Calculated properties

According to PBE, the (010) surface of CdHgZnTe3 (Imm2) (9.2 Å film) has a valence band maximum below the vacuum level of 5.1 eV. At the PET-OMat-S (machine-learned potential) level, a neutral In interstitial in In3Al5P8 (Cm) (32-atom cell, from the pure elements) shows a formation energy E_f of 3.9 eV. According to LDA, a 2D slab of Hf3 S5 Se1 (remark: doubtful) has a valence band maximum below the vacuum level of 6.3 eV. In the lab, CdI2 (P-3m1) shows a band gap of 3.48 eV (an indirect gap, at 77 K, by optical absorption, on a single crystal). According to PBEsol+D3(BJ), a 2D slab of 2H-cadmium iodide (4 layers) has a calculated band gap of 2.3 eV. At the LDA level, a substitutional W impurity at the Mo site (site 2 of 2) in Mo3 S8 V1 (Imm2, #44) (1 in 6) shows a mean density of states in a window of roughly ±0.4 eV centred on EF of 0.239 states/eV per atom. At the PET-OMat-S+D3(BJ) (machine-learned potential) level, ordered In0.6Ga0.4As0.6Sb0.4 (R3m, #160) shows a single-crystal elastic constant C44 of 21.76 GPa, an isotropic Poisson ratio (VRH) of 0.294, an empirically estimated Vickers hardness of 3.646 GPa, an aggregate compressional wave velocity VP of 3.877 km s⁻¹, a polycrystalline transverse sound velocity of 2.094 km s⁻¹ and a Debye temperature from elastic constants of 227.2 K. According to PBE, a substitutional F impurity at the O site (4-fold site) in Ba1 O6 Pb1 Zr2 (Pmm2, #25) (8.33% F) has a unit cell dimension a of 4.229 Å, a cell parameter along the b axis of 8.475 Å, a unit cell dimension c of 4.285 Å, an average bond length at the dopant site (2 nearest neighbors) of 2.271 Å and a change in average atomic volume of 1.558 %. According to r2SCAN, the (010) surface of La3Pb7 (Cmmm) (13.0 Å film) (remark: doubtful) has a mean density of states in a window of roughly ±0.2 eV centred on EF of 0.484 states/eV per atom. According to SevenNet-0 (machine-learned potential), a (0 0 1) slab of α-cesium perrhenate (I41/amd, #141) (14.7 Å film) has a surface energy per unit area of 0.1 J m-2. According to PBE, a (0 0 1) slab of ε-FeSi-type nickel monosilicide (8.9 Å film) (remark: doubtful: the average over energy may be far from the value at the Fermi level itself, and can even change the other way) has a mean density of states in a window of roughly ±0.2 eV centred on EF of 0.336 states/eV per atom. According to PBEsol, a (11-20) slab of N1 Nb1 Ta1 (P3m1, #156) (7.8 Å film) has a work function of 3.7 eV. According to PET-OMAD-S (machine-learned potential), ordered PbTe0.75S0.25 (Pm-3m, #221) has a GH of 21.35 GPa, an isotropic Young's modulus in the Voigt–Reuss–Hill (VRH) scheme of 55.27 GPa, an isotropic Poisson ratio (VRH) of 0.294, an aggregate compressional wave velocity VP of 3.003 km s⁻¹, a polycrystalline transverse sound velocity of 1.621 km s⁻¹ and a Debye temperature from elastic constants of 170.1 K. According to r2SCAN, a substitutional P impurity at the Te site (site 4 of 8) in Mo3 Te8 V1 (Pm, #6) (1 in 16) has a mean density of states in a window of roughly ±0.4 eV centred on EF of 0.386 states/eV per atom. At the TPSS level, CaMg2S3O12 (P63/m) (remark: doubtful: it includes the strain energy of another functional's geometry) shows an enthalpy of formation of -2.0 eV per atom. At the PBEsol level, a (0 0 1) slab of layered perovskite potassium tetrafluoromanganate(II) (19.7 Å film) shows a surface energy per unit area of 0.2 J m-2. According to PBE, a (0 1 0) slab of ordered Ta0.5Nb0.5As0.5P0.5 (Imm2, #44) (3.4 Å film) has a valence band maximum below the vacuum level of 4.8 eV. At the PBEsol level, WNbO4 (Cmmm) shows a mean density of states in a window of roughly ±0.2 eV centred on EF of 0.472 states/eV per atom. At the r2SCAN level, a (1 0 0) slab of Ir1 Ru1 (C2/m, #12) (17.5 Å film) shows a mean density of states in a window of roughly ±0.2 eV centred on EF of 1.007 states/eV per atom. According to r2SCAN, a neutral W vacancy in 2H-WS2 (P63/mmc) (24-atom cell, W-rich) (remark: doubtful: it includes the strain energy of another functional's geometry) has a formation energy E_f of 6.5 eV. At the LDA level, neutral antisite Ge on the Si sublattice (next to 3 Ge and 1 Sn) in Ge1 Si1 Sn1 (P3m1, #156) (24-atom cell) (remark: doubtful) shows a mean density of states in a window of roughly ±0.4 eV centred on EF of 0.067 states/eV per atom. At the SCAN level, a neutral missing Sn atom in C1 Si6 Sn1 (R3m, #160) (32-atom cell) shows a mean density of states in a window of roughly ±0.4 eV centred on EF of 0.213 states/eV per atom. According to r²SCAN+rVV10, a sheet of PbSnO2 (Pmma) (1 layer) has an enthalpy of formation of -1.3 eV per atom. At the PBE level, a (0 1 0) slab of ordered Cd0.6Zn0.4S (Cm, #8) (8.1 Å film) shows a surface energy per unit area of 0.3 J m-2. According to PET-MAD-S 1.6 (machine-learned potential), Au1 Sb1 Te2 (R3m, #160) (remark: without LO-TO splitting) has an ω_max(Γ) of 145 cm^-1.